HSE06+D3 predicts that C8H12N4 [No. 2] (under uniaxial strain of -1.2% in the [001] direction) has a maximum distance from C to its first-shell neighbors of 1.528 Å.
DFT-PBEsol gives WPtGe [Pnma] a V/N of 15.0 Å³ per atom.
PET-OMat-S (machine-learned potential) gives BaMg2Cd3 [No. 123] a frequency of the lowest Γ-point optical mode (negative values denote imaginary frequencies) of 52.62 cm^-1.
DFT (LDA) predicts that TaMnIrNi [No. 47] has a net magnetization of 0.29 μB per atom.
DFT (LDA) gives rhodochrosite (MnCO3) [No. 167] (+2% strain along the [0001] axis, no transverse cell relaxation) (remark: doubtful) an average electron effective mass of 1.70 m₀.
Measurements on PtSn2 (Fm-3m) find a volume of 22.25 Å³/atom (diffraction). HISS+SOC gives fluorite-type PtSn2 a V/N of 22.1 Å³ per atom.
DFT (LDA) gives ZrSiC2 [No. 186] a V/N of 12.8 Å³ per atom.
DFT-PBEsol gives HfZrMo4O16 [No. 6] (+0.8% isotropic strain within the (001) plane) a V/N of 18.1 Å³ per atom.
PBEsol+DMFT predicts that Y5CoPd4 [No. 123] has a largest paramagnetic-state d-shell local moment at long times of 0.661 μB, a largest instantaneous d-electron local moment of 1.588 μB and a mass enhancement m*/m of 1.470.
PBEsol+D3(BJ) gives CH3BCl5NSi [No. 11] an average electron effective mass of 2.90 m₀.
DD-RSH-CAM gives C12H10I2ZnN2O4 [P-1] a computed energy band gap of 4.00 eV.
TM gives Ca3Ag2Sn2Sb4 [No. 164] a density of states within about 0.4 eV of the Fermi energy of 0.178 states/eV per atom.
rVV10 gives ordered Si0.5Ge0.5 [No. 156] an average electron effective mass of 0.26 m₀.
DFT-PBEsol gives Ba2Cu4Sn3Bi [No. 115] (+2% isotropic strain within the (100) plane) (remark: doubtful) a density of states within about 0.2 eV of the Fermi energy of 0.535 states/eV per atom.
BEEF-vdW gives HfTiMn3Ge4 [No. 42] a net magnetization of 0.55 μB per atom.
DFT-r2SCAN predicts that PbZrF6 [No. 67] has a computed E_g^dir of 5.653 eV.
PET-OMat-S (machine-learned potential) predicts that Mg2HgZnS4 [No. 160] (ordered R3m structure with 30% unlike-atom pairs) has a V/N of 23.3 Å³ per atom.
MS-PBEl predicts that HfN [No. 194] (under uniaxial strain of -0.75% in the [0001] direction) has a density of states within about 0.2 eV of the Fermi energy of 0.244 states/eV per atom, a strain energy per atom of 1.191 meV per atom and a uniaxial stress (+ tensile, − compressive) of -4.040 GPa.
DFT-r2SCAN gives PdAg [No. 227] a length of lattice vector a of 7.992 Å, a density ρ of 11.15 g/cm^3 and a nearest-neighbor distance averaged over all atoms of 2.826 Å.
DFT-HSE06 gives CoAgPtNiAl4 [No. 47] (remark: doubtful: it relaxed to a cell whose proportions differ from the given one's by over 8%) a density of states within about 0.2 eV of the Fermi energy of 0.209 states/eV per atom, a spin polarisation near the Fermi level of -7.43 % and a largest atomic spin magnetic moment of 1.546 μB.
PBEsol+SOC predicts that YCo2P2 [No. 129] has a net magnetization of 0.11 μB per atom.
rVV10 gives MnC18N5H16O4 [No. 2] (+4.5% strain along the [001] axis, no transverse cell relaxation) (remark: doubtful) an average electron effective mass of 3.30 m₀.
DFT-r2SCAN gives PtAlO4 [No. 47] a density ρ of 7.874 g/cm^3 and a nearest-neighbor distance averaged over all atoms of 1.917 Å.
PET-OMat-S (machine-learned potential) predicts that Cu2InSn [No. 65] (remark: doubtful: it relaxed to a cell whose proportions differ from the given one's by over 8%) has a frequency of the lowest Γ-point optical mode (negative values denote imaginary frequencies) of -62.59 cm^-1.